{"compound": "Pb3ZnSTe3", "space_group": "Amm2, orthorhombic", "method": "HSE12", "volume [Å³ per atom]": 32.2}
{"compound": "VSn2TaSe8", "space_group": "P2/m, monoclinic", "method": "DFT-r2SCAN", "remark": "doubtful: it includes the strain energy of another functional's geometry", "formation energy per atom [eV atom⁻¹]": -0.60}
{"compound": "BaTiF6 (barium hexafluorotitanate)", "space_group": "R-3m, rhombohedral", "method": "DFT-HSE06", "lattice constant a [Å]": 7.452, "c lattice constant [Å]": 7.285, "ρ_calc [g/cc]": 4.254, "average nearest-neighbor distance [Å]": 1.984, "separation of the closest pair of atoms [Å]": 1.865, "experiment": "a = 7.368, c = 7.252 Å (single crystal, single-crystal X-ray diffraction)"}
{"compound": "Sr5N2SeS", "space_group": "Cm, monoclinic", "method": "DFT (LDA)", "harmonic mean of the directional hole effective masses [m0]": 1.503}